With HSE06, we obtain for the point defect Bi(Cd) (site 3 of 3) in Cd5MgTe6 (No. 3) (1-in-10 replacement) a computed widest gap near the Fermi level of 1.274 eV and a computed gap between filled and empty levels of 0.000 eV.
Calculations on Sn substituting for Pb (next to 5 S and 1 Se) in Pb4S3Se (Cmmm) (1 in 16) with DD-r2SCANH yield a computed widest gap near the Fermi level of 0.741 eV and a computed gap between filled and empty levels of 0.741 eV.
With HSE06, we obtain for the point defect Ga(Zn) (site 3 of 3) in Cd2MgTe6Zn3 (No. 6) (1-in-12 replacement) a computed widest gap near the Fermi level of 1.044 eV and a largest spin moment on one atom of 0.190 μB.
Calculations on a neutral W-on-Zr antisite in BaZrWN4 (P21/m) (28-atom cell) with PBEsol yield a computed widest gap near the Fermi level of 1.254 eV and a computed gap between filled and empty levels of 0.278 eV.
Measurements on undoped CuGaO2 (R-3m) find a band gap of 2.55 eV (powder, optical absorption). Calculations on Ag substituting for Cu in delafossite CuGaO2 (R-3m) (25% Ag) with DD-RSH-CAM yield a computed widest gap near the Fermi level of 2.942 eV and a computed gap between filled and empty levels of 2.942 eV.
Experiment gives BiFeO3 (R3c) an ordered moment of 3.9 μB (for Fe, give or take 0.2, including the spin that spreads onto neighbouring oxygen, at 5 K, by inelastic neutron scattering, on a single crystal). With B3LYP, we obtain for rhombohedral bismuth ferrite a computed widest gap near the Fermi level of 3.600 eV, a computed gap between filled and empty levels of 3.600 eV and a largest spin moment on one atom of 3.987 μB.
Calculations on the point defect Bi(Te) in AgLaS2SrTe (No. 63) (16.7% Bi doping) with HSE06 (remark: doubtful: the cells may be in different spin or electronic states, so their differences needn't come from the stated change) yield a computed widest gap near the Fermi level of 0.667 eV, a net spin moment of the cell of 1 μB and a largest spin moment on one atom of 0.232 μB.
When undoped Si (Ia-3) is measured, the band gap is 0.03 eV (far-infrared transmission). Calculations on the point defect Nb(Si) in silicon-III (1-in-64 replacement) with HSE06 (remark: doubtful: the k-mesh, or the interpolation on it, may be too coarse) yield a computed widest gap near the Fermi level of 0.302 eV.
With PBEsol, we obtain for Al4As4GaN (No. 8) a computed widest gap near the Fermi level of 0.458 eV and a computed gap between filled and empty levels of 0.458 eV.
Calculations on Ag3RbSe2 (No. 164) with DD-r2SCANH yield a computed widest gap near the Fermi level of 3.421 eV and a computed gap between filled and empty levels of 3.421 eV.
Calculations on BaLaNiBiO6 (Cm) with HISS+SOC yield a computed widest gap near the Fermi level of 0.457 eV and a computed gap between filled and empty levels of 0.457 eV.
Experimentally, In0.5Al0.5N (alloy, wurtzite, P63mc) has an optical gap of 2.56 eV (film, sputtered on sapphire, degenerate n-type 10^20-10^21 cm-3, Burstein-Moss shifted). With GW (G₀W₀@r2SCAN), we obtain for ordered In0.5Al0.5N (No. 8) a computed widest gap near the Fermi level of 2.423 eV and a computed gap between filled and empty levels of 2.423 eV.
With DSH, we obtain for the point defect V(Cs)⁰ in CsLaSTe (No. 160) (28-atom supercell) a computed widest gap near the Fermi level of 2.285 eV and a largest spin moment on one atom of 0.125 μB.
With DD-r2SCANH, we obtain for the point defect Cl(O) in hexalithium uranate (No. 166) (1-in-24 replacement) (remark: doubtful) a computed widest gap near the Fermi level of 4.290 eV.
Measurements on LuVO4 (I41/amd) find a band gap of 3.76 eV (optical absorption). Calculations on zircon-type lutetium orthovanadate (No. 141) with HSE06 yield a computed widest gap near the Fermi level of 4.589 eV and a computed gap between filled and empty levels of 4.589 eV.
With LDA, we obtain for the point defect Hf(Si)⁰ in HfO6SiSn2 (No. 146) (40-atom supercell) a computed widest gap near the Fermi level of 2.039 eV and a computed gap between filled and empty levels of 2.039 eV.
Calculations on the point defect C(B) in B2Li2S5 (No. 63) (1-in-8 replacement) with HSE06 yield a computed widest gap near the Fermi level of 1.587 eV, a computed gap between filled and empty levels of 1.587 eV, a net spin moment of the cell of 1 μB and a largest spin moment on one atom of 0.390 μB.
With HSE06, we obtain for a neutral Na vacancy (site 1 of 2) in Na2ScCrSe4 (P2/m) (32-atom cell) (remark: doubtful: the moment doesn't fit the electron count, so bands are partly filled on this k-mesh) a computed widest gap near the Fermi level of 1.301 eV, a computed gap between filled and empty levels of 0.000 eV, a net spin moment of the cell of 12 μB and a largest spin moment on one atom of 3.188 μB.
With r2SCAN+D3(BJ), we obtain for the point defect Ba(Sr) in Na2O2Sr (No. 164) (1-in-6 replacement) a computed widest gap near the Fermi level of 3.435 eV and a computed gap between filled and empty levels of 3.435 eV.
Calculations on Cd2HgZnS4 (P-4m2) with HSE06 yield a computed widest gap near the Fermi level of 1.738 eV and a computed gap between filled and empty levels of 1.738 eV.
Calculations on CuKNa4O2Se (No. 123) with HSE06 yield a computed widest gap near the Fermi level of 2.825 eV and a computed gap between filled and empty levels of 2.825 eV.
With HSE06, we obtain for the point defect V(O)⁰ (site 2 of 4) in ordered Ba0.5Ca0.5SnO3 (No. 31) (40-atom supercell) a computed widest gap near the Fermi level of 1.678 eV and a computed gap between filled and empty levels of 1.678 eV.
Experimentally, Zn0.75Mg0.25S (alloy, P63mc) has a band gap of 3.95 eV (film, 300 K, optical transmission). With PBEsol, we obtain for Cl substituting for S (site 7 of 8) in MgZn3S4 (P3m1) (1 in 24) a computed widest gap near the Fermi level of 1.811 eV and a computed gap between filled and empty levels of 0.000 eV.
When SrHfO3 (cubic perovskite, Pm-3m) is measured, the band gap is 6.1 eV. With HSE06, we obtain for SrHfO3 (Cmcm) a computed widest gap near the Fermi level of 5.596 eV and a computed gap between filled and empty levels of 5.596 eV.
Measurements on undoped AgCd2GaS4 (orthorhombic, Pmn21) find an optical gap of 2.15 eV (300 K). Calculations on the point defect Cu(Cd) in AgCd2GaS4 (No. 31) (1-in-8 replacement) with RS-DDH yield a computed widest gap near the Fermi level of 1.314 eV, a computed gap between filled and empty levels of 0.853 eV, a net spin moment of the cell of 1 μB and a largest spin moment on one atom of 0.462 μB.
With HSE12s, we obtain for the point defect Ga(As)⁰ (site 4 of 6) in As6Ga5In2Sb (No. 44) (28-atom supercell) (remark: doubtful: the moment doesn't fit the electron count, so bands are partly filled on this k-mesh) a computed widest gap near the Fermi level of 0.297 eV, a computed gap between filled and empty levels of 0.000 eV, a net spin moment of the cell of 1.25 μB and a largest spin moment on one atom of 0.244 μB.
With r²SCAN, we obtain for the point defect V(H)⁰ in FHK2 (No. 166) (52-atom supercell) a computed widest gap near the Fermi level of 2.710 eV and a computed gap between filled and empty levels of 1.263 eV.
With r²SCAN, we obtain for the point defect Bi(Cd) (site 1 of 3) in Cd2Te3Zn (No. 5) (12.5% Bi doping) a computed widest gap near the Fermi level of 1.014 eV and a computed gap between filled and empty levels of 0.000 eV.
With GAM, we obtain for a neutral Al-on-Ga antisite in a sheet of GaAlSe3 (30-atom cell) a computed widest gap near the Fermi level of 1.891 eV and a computed gap between filled and empty levels of 1.891 eV.
Calculations on the point defect Au(Zr) in pyrochlore-type lanthanum zirconate (1-in-8 replacement) with PBEsol yield a computed widest gap near the Fermi level of 1.354 eV and a computed gap between filled and empty levels of 0.200 eV.
With r²SCAN, we obtain for the point defect Sb(S) (next to 3 Bi) in BiS3Sc (No. 11) (1-in-24 replacement) (remark: doubtful) a computed widest gap near the Fermi level of 0.713 eV.
Calculations on the point defect Pb(Bi) (site 2 of 3) in AgBi3Br2O4 (No. 38) (1-in-9 replacement) with r²SCAN (remark: doubtful) yield a computed widest gap near the Fermi level of 1.031 eV.